First-principles data

Compound, Symmetry, Case, Method, Minimum direct gap from r²SCAN-based G₀W₀ [eV], Direct QP gap minus fundamental QP gap (G_0W_0 from r2SCAN) [eV], experimental value
orthorhombic barium cadmium oxide (BaCdO2), Pnma, start: r²SCAN, G0W0 from r2SCAN, 2.58, 0.10, -
monoclinic Rb3GeSe3, C2/c, start: r²SCAN, G0W0 from r2SCAN, 3.55, 0.01, -
cubic ordered GaAs0.75P0.25, P-43m, start: r²SCAN, G0W0 from r2SCAN, 1.79, 0.00, "GaAs0.75P0.25 (alloy, F-43m): band gap 1.72 eV (film, photoluminescence)"
CaFe2O4-type BaLa2O4, -, start: r²SCAN, G0W0 from r2SCAN, 5.07, 0.05, -